{"formula": "alpha-dimagnesium diphosphate", "sg": "P21/c, #14", "xc": "PBEsol", "volume [Å³ per atom]": 10.9, "expt.": "volume = 10.82 Å³/atom (296 K, diffraction)"}
{"formula": "calcium silver zinc silicide CaAgZnSi2", "sg": "C2, #5", "xc": "r2SCAN+SOC", "volume [Å³ per atom]": 18.4}
{"formula": "TiMnFeGa intermetallic", "sg": "P-43m, #215", "xc": "PBEsol", "volume [Å³ per atom]": 12.2}
{"formula": "TaRhCu4 intermetallic", "sg": "F-43m, #216", "xc": "r2SCAN", "volume [Å³ per atom]": 12.6}